| Compound | Space group | System | Theory | Remark | Result | experiment |
|---|---|---|---|---|---|---|
| hexagonal RuAg | No. 187 | - | WC | doubtful: it includes the strain energy of another functional's geometry | formation energy per atom 0.6 eV per atom | - |
| orthorhombic LiSbSe2 | No. 59 | - | DFT (PBE) | - | energy per atom referenced to the I41/amd atomic arrangement 6.049 meV per atom | - |
| cubic diamond (C) | - | - | DFT-LDA | without LO-TO splitting | top zone-centre optical mode 1322 1/cm | highest zone-centre phonon 1332 cm⁻¹ (diamond, single crystal, T2g, Raman) |
| rhombohedral InB3N2As2 | No. 160 | at 4 GPa | DFT (r2SCAN) | - | computed electronic band gap 0.0 eV | - |
| tetragonal W2Mo2GeSi7 | No. 99 | (001) biaxial strain, ε = +2.4% | DFT (r2SCAN) | - | mean atomic volume 14 Å3/atom | - |
| orthorhombic TaWMoP3 | No. 38 | - | PET-OMat-S (machine-learned potential) | - | lowest optical phonon frequency at Γ (imaginary shown as negative) 82.00 1/cm | - |
| hexagonal Cs3AuTe | No. 194 | - | DFT (r2SCAN) | - | formation energy per atom -0.6 eV per atom | - |
| rhombohedral GeSi13 | No. 160 | uniaxial strain ∥ [1-100]: -3% | DFT (PBE) | - | lattice parameter a 3.801 Å; lattice constant c 66.79 Å; D_calc 2.561 g/cm^3; mean distance to the closest neighbouring atom 2.343 Å; min. Ge–1NN distance 2.362 Å; maximum first-shell Ge–neighbour separation r_max 2.420 Å | - |
| NbFeSi | Pnma | - | DFT (PBE) | - | mean atomic volume 14 Å3/atom | - |
| 14H-SiC | No. 156 | uniaxial strain ∥ [11-20]: -0.8% | DFT (PBEsol) | - | lattice parameter a 3.079 Å; lattice constant c 35.28 Å; D_calc 3.234 g/cm^3; mean distance to the closest neighbouring atom 1.880 Å; min. Si–1NN distance 1.879 Å; maximum first-shell Si–neighbour separation r_max 1.893 Å | unstrained SiC (P3m1): a = 3.08, c = 35.277 Å (diffraction); unstrained SiC (α (hexagonal), P63mc): density 3.21 g/cm³ |
| monoclinic Mg2Zn3O5 | No. 8 | ε_biax = +2.4% in the (001) plane, all other strains zero | DFT (PBEsol) | doubtful | hole effective mass mh* harmonically averaged over directions 0.718 m_e | - |
| hexagonal ZnSnS2 | No. 187 | - | rev-vdW-DF2 | - | D_calc 3.738 g/cm^3; mean distance to the closest neighbouring atom 2.437 Å; lattice parameter a 3.843 Å; lattice constant c 17.25 Å; mean distance between the zinc site and the 3 closest atoms 2.237 Å | - |
| ZrMo3Se3Te5 | Pm | +0.75% biaxial strain in the (001) plane | PBE+D3(BJ) | - | mean atomic volume 23 Å3/atom | - |
| Sn2GeSe6 | - | sheet, isotropic in-plane strain of +1.5% | HSE06@PBE | - | IP 6.4 eV | - |
| monoclinic In2GeSiO7 | No. 8 | - | SCAN | - | computed direct gap Eg,dir 3.094 eV | - |
| orthorhombic Sr2TiSnO6 | No. 25 | - | DFT (PBE) | - | formation energy per atom -2.6 eV per atom | - |